Computed values

GGA-PBEsol predicts that CsPbSb (#186) has a Debye temperature from elastic constants of 126.4 K.
r²SCAN+D3(BJ) predicts that ordered GaSe0.5S0.5 (#11) (remark: doubtful) has a Voigt-Reuss-Hill Poisson ratio ν_VRH of 0.158.
HSE06 predicts that Hf5Ru3 (#123) has a calculated band gap Eg of 0.00 eV.
GGA-PBEsol predicts that Ca2MgGeN (P4/mmm) has a second-order elastic constant C44 of 60.04 GPa, a Voigt-Reuss-Hill Poisson ratio ν_VRH of 0.209, a speed of sound (longitudinal, polycrystalline) of 6.267 km s⁻¹, a transverse acoustic velocity vT in polycrystalline form of 3.801 km s⁻¹ and a Debye temperature from elastic constants of 465.8 K.
PET-OMat-S (machine-learned potential) predicts that NiCo3 (#129) has a volume of 10.8 A^3/atom.
AM05 predicts that Ba2Co3O5 (#71) has a magnetic moment of 0.73 μ_B/atom.
LAK gives ordered Ga0.75Al0.125In0.125As0.875Sb0.125 (#8) (-0.5% strain applied along the [001] axis) an electron effective mass of 0.09 m₀.
r²SCAN predicts that Mn2NiIn3 (#123) has an electronic DOS in a window of about ±0.2 eV centered on the Fermi energy of 0.548 states/eV per atom, a spin polarization near the Fermi level of -44.30 % and a largest on-site spin moment of 3.760 Bohr magnetons.
WC gives SrSc2ZrO6 (P4/mmm) a calculated smallest direct gap of 1.380 eV.
rev-vdW-DF2 predicts that ordered VS1.25Se0.5Te0.25 (#156) has an electronic DOS in a window of about ±0.4 eV centered on the Fermi energy of 0.605 states/eV per atom, a spin polarization near the Fermi level of -15.98 % and a largest on-site spin moment of 0.771 Bohr magnetons.
rev-vdW-DF2 predicts that Hf2TiTe6 (#12) (+2% (100) biaxial strain) has a volume of 30.2 A^3/atom.
WC gives molybdenum trichloride (MoCl3) (#221) (under 1.5 GPa pressure) a calculated band gap Eg of 0.00 eV.
GW (G0W0 from HSE06) predicts that C18H10Cl2O2S2 (#2) has a calculated smallest direct gap of 3.356 eV. As measured, it has an optical gap of 2.08 eV (295 K, optical spectroscopy).
HSE03 predicts that In12C2P3N (P1) (+2.4% biaxial strain in the (001) plane, other dimensions held) has an electronic DOS in a window of about ±0.4 eV centered on the Fermi energy of 0.240 states/eV per atom.
RPA@r²SCAN gives ordered Ga1.5Al0.5NAs (#6) a heat of formation of -0.39 eV atom⁻¹.
GGA-PBEsol gives FeCo3 (#59) (remark: doubtful: the run may have ended in a false, metastable or unconverged electronic or spin state) an electronic DOS in a window of about ±0.4 eV centered on the Fermi energy of 1.576 states/eV per atom, a spin polarization near the Fermi level of -0.54 % and a largest on-site spin moment of 2.323 Bohr magnetons.
HISS gives C14H26PdO6 (#2) a calculated band gap Eg of 4.61 eV.
HSE12s predicts that Mn3Sn (P63/mmc) (at 6 GPa) has a magnetic moment of 2.82 μ_B/atom.
MACE-MPA-0 (machine-learned potential) gives ordered Mg0.5Hg0.5PbAs2 (#82) (at the lattice parameters of MgHgSn2As4) a second-order elastic constant C44 of 4.41 GPa, a Voigt-Reuss-Hill Poisson ratio ν_VRH of 0.453, a speed of sound (longitudinal, polycrystalline) of 3.102 km s⁻¹, a transverse acoustic velocity vT in polycrystalline form of 0.907 km s⁻¹ and a Debye temperature from elastic constants of 100.2 K.
GGA-PBEsol gives Ta4BC (#127) a lowest zone-center optical phonon frequency (negative if imaginary) of 31.79 cm-1.
GGA-PBEsol gives K2RuF6 (P-3m1) a power reflection coefficient at 589 nm of 7.333 %, an index of refraction at 589 nm of 1.743, an Im(ñ) at 589 nm of 0.001, an index of refraction at 193 nm of 2.267 and an Im(ñ) at 193 nm of 0.500.
rMS-RPBEl predicts that neon (Ne) (#229) (remark: doubtful) has a reciprocal of the direction-averaged inverse hole effective mass of 5.010 m₀.
r²SCAN predicts that ordered In0.6Al0.4Sb (#160) has a heat of formation of -0.23 eV atom⁻¹.
SevenNet-0 (machine-learned potential) gives In3Ga4Sb3As4 (#160) (under 3 GPa pressure) a volume of 27.2 A^3/atom.